When tetragonal La2Fe2O3S2 (I4/mmm, tetragonal) (ε_[110] = +1.2%, uniaxial) is calculated with DFT (r2SCAN) (remark: doubtful: the average over energy may be far from the value at the Fermi level itself, and can even change the other way), the D(E) averaged from about 0.2 eV below to about 0.2 eV above E_F is 0.262 states/eV per atom. When TiSOCl6 (P-1) (-3% biaxial strain in the (001) plane) is calculated with rev-vdW-DF2, the strain-induced change in total energy is 3.154 meV atom⁻¹ and the average of the two in-plane principal stresses (tension taken as positive) is -0.605 GPa. We ran SCAN on Au3Cd (I4/mmm) and found that its D(E) averaged from about 0.2 eV below to about 0.2 eV above E_F is 0.280 states/eV per atom and its mean Fermi velocity ⟨v_F⟩ is 13.58 10⁵ m/s. We ran MACE-MPA-0 (machine-learned potential) on orthorhombic TiGe3 (Cmcm, orthorhombic) and found that its B_0 is 106 GPa. When SeS2 (P63/mmc) is calculated with SCAN (remark: doubtful: it includes the strain energy of another functional's geometry), the formation energy from the elements is 0.57 eV atom⁻¹. We ran PET-MAD-S 1.6 (machine-learned potential) on tetragonal Al8Pb (I4/mmm, tetragonal) and found that its lowest zone-centre optic mode frequency (negative when imaginary) is 52.74 cm-1. When cubic La3Cu3Sb4 (I-43d, cubic) (ε_biax = +1.5% in the (110) plane) is calculated with vdW-DF2, the median optical excitation energy is 1.884 eV, the strain-induced change in total energy is 3.818 meV atom⁻¹ and the average of the two in-plane principal stresses (tension taken as positive) is 1.519 GPa. We ran LC-ωPBE on stannite CuMn2InSe4 (ε_[110] = -1%, uniaxial) and found that its theoretical bandgap is 6.43 eV. When cubic CoPt7 (Fm-3m, cubic) is calculated with EAM (force field), the cell volume per atom is 14.5 Å^3/atom. We ran DFT (PBEsol) on tetragonal Au3Hg2In3Se8 (P-4, tetragonal) and found that its cell volume per atom is 27.5 Å^3/atom. We ran PBEsol+DMFT on orthorhombic TiCl2 (Fmm2, orthorhombic) (ε_biax = +0.5% in the (010) plane) and found that its largest screened d-shell local moment in the paramagnetic phase is 0.043 μ_B and its max. instantaneous d moment is 1.551 μ_B. We ran DFT (PBEsol) on cubic CrFe3S4 (P-43m, cubic) and found that its DOS spin polarization near E_F is -8.21 % and its largest local magnetic moment (spin contribution) is 0.561 μ_B. We ran MS-PBEl on tetragonal EuCo4P3 (P4/mmm, tetragonal) and found that its D(E) averaged from about 0.2 eV below to about 0.2 eV above E_F is 0.501 states/eV per atom, its DOS spin polarization near E_F is 29.12 % and its largest local magnetic moment (spin contribution) is 6.504 μ_B. We ran N12 on triclinic C16H10ZnN4O2 (P-1, triclinic) and found that its hole conductivity effective mass (directional harmonic mean) is 2.864 m_0. We ran EAM (force field) on cubic ZrCo5 (F-43m, cubic) (ε_[111] = -2.4%, uniaxial) and found that its strain-induced change in total energy is 4.802 meV atom⁻¹ and its uniaxial stress (tension positive) is -5.116 GPa. When trigonal Fe2Pt7 (P-31m, trigonal) (ε = +1.5% along [0001], all other strain components zero) is calculated with DFT (PBEsol), the strain-induced change in total energy is 3.992 meV atom⁻¹ and the uniaxial stress (tension positive) is 5.744 GPa. We ran DFT (PBEsol) on Fe3CoPd2Ni6 (P4mm) (+1% biaxial strain in the (110) plane) and found that its cell volume per atom is 11.6 Å^3/atom. When tetragonal Mn3CoIn4 (P4/mmm, tetragonal) (with the lattice vectors of Mn3CoSn4) is calculated with rSCAN, the D(E) averaged from about 0.2 eV below to about 0.2 eV above E_F is 0.609 states/eV per atom, the DOS spin polarization near E_F is -49.59 % and the largest local magnetic moment (spin contribution) is 3.580 μ_B. When trigonal GeSb4S7 (P-3m1, trigonal) (ε_biax = -0.75% in the (0001) plane) is calculated with r2SCAN0, the theoretical bandgap is 1.50 eV. When orthorhombic ZrNb3Si2 (Fmm2, orthorhombic) (ε_biax = +1% in the (010) plane) is calculated with DFT (PBEsol), the D(E) averaged from about 0.2 eV below to about 0.2 eV above E_F is 0.677 states/eV per atom, the strain-induced change in total energy is 3.415 meV atom⁻¹ and the average of the two in-plane principal stresses (tension taken as positive) is 3.452 GPa. We ran r2SCAN+D3(BJ) on β-ZrNBr and found that its lattice parameter a is 3.641 Å, its unit cell dimension c is 29.28 Å, its D_calc is 5.487 g/cc and its average distance from each atom to its closest neighbor is 2.392 Å. As measured, ZrNBr (R-3m) has a = 3.64, c = 29.27 Å (single crystal, single-crystal X-ray diffraction). When monoclinic NaLiPb2S3 (Cm, monoclinic) is calculated with PET-MAD-S 1.6 (machine-learned potential), the formation energy from the elements is -0.98 eV atom⁻¹. We ran DFT (PBEsol) on orthorhombic Ti3In5 (Cmmm, orthorhombic) and found that its B_0 is 96 GPa. We ran r2SCAN+rVV10 on HfFePd6 (P4/mmm) (-2.4% biaxial strain in the (001) plane) and found that its D(E) averaged from about 0.2 eV below to about 0.2 eV above E_F is 0.362 states/eV per atom, its DOS spin polarization near E_F is -11.58 %, its largest local magnetic moment (spin contribution) is 3.631 μ_B, its local orbital moment on the most magnetic species is 0.051 μ_B, its strain-induced change in total energy is 14.31 meV atom⁻¹ and its average of the two in-plane principal stresses (tension taken as positive) is -6.644 GPa.